DFT results

KNiFeF6 (P42/mmc) | r2SCAN+U | max. atomic moment 4.05 μ_B | saturation magnetization 0.00 T | energy change from FM to the most stable non-FM ordering -106 meV per magnetic atom
BaPbMn2O6 (P6_3/mmc, hexagonal) | r²SCAN | max. atomic moment 2.41 μ_B | saturation magnetization 0.00 T | energy change from FM to the most stable non-FM ordering -86 meV per magnetic atom
ThFeCoAs2 (P4/nmm, tetragonal) | r²SCAN | max. atomic moment 2.19 μ_B | saturation magnetization 0.00 T | abs((N_↑ − N_↓)/(N_↑ + N_↓)) at E_F 0.0 % | energy change from FM to the most stable non-FM ordering -28.8 meV per magnetic atom
KNiF4 (Cmcm, orthorhombic) | r2SCAN+U | max. atomic moment 0.95 μ_B | saturation magnetization 0.00 T | energy change from FM to the most stable non-FM ordering -42.7 meV per magnetic atom
HfTaVB6 (P6_3/mmc, hexagonal) | r²SCAN | max. atomic moment 0.78 μ_B | saturation magnetization 0.00 T | abs((N_↑ − N_↓)/(N_↑ + N_↓)) at E_F 0.0 % | energy change from FM to the most stable non-FM ordering -13 meV per magnetic atom
GdCu2Si2 (I4/mmm) | r²SCAN | max. atomic moment 7.08 μ_B | saturation magnetization 0.00 T | abs((N_↑ − N_↓)/(N_↑ + N_↓)) at E_F 0.0 % | energy change from FM to the most stable non-FM ordering -6 meV per magnetic atom; vs measured: ordered moment = 7.2 μB (polycrystal, for Gd, 2 K, neutron powder diffraction)
Sr2NiMoO6 (I4/m, tetragonal) | r2SCAN+rVV10 | max. atomic moment 1.65 μ_B | saturation magnetization 0.00 T | energy change from FM to the most stable non-FM ordering -6 meV per magnetic atom; vs measured: ordered moment = 1.92 μB (for Ni, 2 K, neutron powder diffraction)
BaCrAsF (P4/nmm) | r²SCAN | max. atomic moment 3.23 μ_B | saturation magnetization 0.00 T | abs((N_↑ − N_↓)/(N_↑ + N_↓)) at E_F 0.0 % | energy change from FM to the most stable non-FM ordering -50 meV per magnetic atom
KNiAsO4 (R-3) | r2SCAN+rVV10 | max. atomic moment 1.66 μ_B | saturation magnetization 0.00 T | energy change from FM to the most stable non-FM ordering -8 meV per magnetic atom; vs measured: ordered moment = 1.8 μB (for Ni, neutron powder diffraction)
half-Heusler GdPtBi | r2SCAN+rVV10 | max. atomic moment 7.05 μ_B | saturation magnetization 0.00 T | abs((N_↑ − N_↓)/(N_↑ + N_↓)) at E_F 0.0 % | energy change from FM to the most stable non-FM ordering -8 meV per magnetic atom; vs measured: ordered moment = 7.6 μB (half-Heusler (MgAgAs type), for Gd, 0 K, neutron powder diffraction), saturation moment per atom = 2.167 μB (single crystal, in a saturating field, 1.4 K, high-field magnetisation)
NiPt6Cu (Fm-3m, cubic) | r²SCAN | max. atomic moment 0.99 μ_B | saturation magnetization 0.15 T | abs((N_↑ − N_↓)/(N_↑ + N_↓)) at E_F 20 % | energy change from FM to the most stable non-FM ordering 2 meV per magnetic atom
Na2VP2 (P-4m2, tetragonal) | r²SCAN | max. atomic moment 1.30 μ_B | saturation magnetization 0.11 T | abs((N_↑ − N_↓)/(N_↑ + N_↓)) at E_F 100 % | energy change from FM to the most stable non-FM ordering 6 meV per magnetic atom
Pm2S (P-3m1, trigonal) | r2SCAN+rVV10 (remark: 4f moments left out) | max. atomic moment 0.20 μ_B | saturation magnetization 0.00 T | abs((N_↑ − N_↓)/(N_↑ + N_↓)) at E_F 0.0 % | energy change from FM to the most stable non-FM ordering -19 meV per magnetic atom
Sr2MnTeO6 (C2/m) | r2SCAN+U | max. atomic moment 4.18 μ_B | saturation magnetization 0.00 T | energy change from FM to the most stable non-FM ordering -31 meV per magnetic atom
Na3CoGeO5 (P2_1, monoclinic) | r2SCAN+U | max. atomic moment 2.77 μ_B | saturation magnetization 0.00 T | energy change from FM to the most stable non-FM ordering -133 meV per magnetic atom
MnSnS2 (P4/nmm, tetragonal) | r²SCAN | max. atomic moment 3.96 μ_B | saturation magnetization 0.00 T | energy change from FM to the most stable non-FM ordering -483 meV per magnetic atom